Computed values

We ran DFT-r2SCAN on CTaW3 (space group P4/nmm) (non-spin-polarized) and found that its V/N is 14.1 A^3/atom. We ran DFT-r2SCAN on As3GeNb4 (space group C2) and found that its formation enthalpy is -0.64 eV per atom. We ran DFT-r2SCAN on LuO4Pt3 (space group Pm-3n) (non-spin-polarized) and found that its G is 12.5 GPa and its elastic modulus (E) is 36.9 GPa. We ran r2SCAN+rVV10 on AlInLi2S4 (space group I-4) and found that its V/N is 21.0 A^3/atom. When F6PdZr (space group R-3) (compare: mixture) is calculated with RPBE against the same mixture, the ΔE_RPBE vs. competing-phase mixture is -55 meV per atom. We ran r2SCAN linear response on CoNa2S2 (space group Ibam) (transition: Néel) and found that its Weiss constant θ from linear-response Jij is -505 K, its magnon band width W_mag (linear-response method) is 91 meV and its spin-wave velocity vsw from linear-response theory is 39.7 km/s. Experimentally, MgNaSb (P4/nmm) has a volume of 27.57 Å³/atom (diffraction). We ran HSEsol on MgNaSb (space group P4/nmm) and found that its V/N is 26.9 A^3/atom. When TiV2Al (space group P42/mmc) is calculated with DFT-PBE, the mass per unit volume is 4.95 g/cm3, the cohesive energy of the solid is 4.99 eV per atom and the electronic DOS g(EF) is 1.62 per eV per atom. When B9Li (space group P63/mmc) is calculated with DFT-PBE, the net spin moment is 0.00 μB/atom. When N5Nb4Y (space group R-3m) is calculated with DFT-r2SCAN, the net spin moment is 0.00 μB/atom. We ran DFT-r2SCAN on In2Rh3Y (space group P-3m1) (non-spin-polarized) and found that its mass per unit volume is 9.94 g/cm3, its cohesive energy of the solid is 4.92 eV per atom and its electronic DOS g(EF) is 0.30 per eV per atom. We ran PBE with spin-orbit coupling in second variation on Mn6Be7 (space group R-3m) and found that its m_orb of the most magnetic atom (PBE) is 0.014 μ_B. When BeGeF4 (space group R3) is calculated with HSE06+D3, the formation enthalpy is -2.69 eV per atom. When CsNaTe (space group P4/nmm) is calculated with DFT-HSE06, the theoretical Eg^dir is 2.89 eV, the mass per unit volume is 3.86 g/cm3 and the energy relative to competing phases is -43 meV per atom. We ran DFT-r2SCAN on hexagonal yttrium fluorosulfide and found that its net spin moment is 0.00 μB/atom. When O6ReV (space group P1) is calculated with DFT-HSE06, the theoretical E_gap is 2.12 eV. When ClMg2N4Y3 (space group R-3m) is calculated with DD-r2SCANH with spin-orbit coupling, the difference between the lowest direct and fundamental band gaps (E_dir − Eg) in DD-r2SCANH is 0.45 eV. We ran r2SCAN+rVV10 on CrO7P2 (space group C2) and found that its formation enthalpy is -2.28 eV per atom. When BiBrH2Na6 (space group P63/mmc) is calculated with DFT-r2SCAN, the optical dielectric constant calculated with r2SCAN is 4.91. We ran r2SCAN+U on NbMoO2F4 (space group C2/m) and found that its formation enthalpy is -2.97 eV per atom. We ran r2SCAN+rVV10 on Br5Cs6I7La2 (space group P1) and found that its mass per unit volume is 4.43 g/cm3, its energy relative to competing phases is 14 meV per atom and its cohesive energy of the solid is 3.49 eV per atom. When Ag3CuGd2Mg2 (space group Pn-3m) is calculated with DFT-PBE, the formation enthalpy is -0.25 eV per atom. When CaMn3Ni4O12 (space group Im-3) is calculated with DFT-r2SCAN, the largest atomic magnetic moment is 3.25 μ_B, the saturation magnetisation μ_0M_s is 0.93 T, the spin polarization ratio at the Fermi energy (absolute value) is 100 % and the E(lowest non-FM order) − E(FM) is 4 meV per magnetic atom. When B4O12Si3 (space group R3) is calculated with DFT-PBE, the net spin moment is 0.00 μB/atom.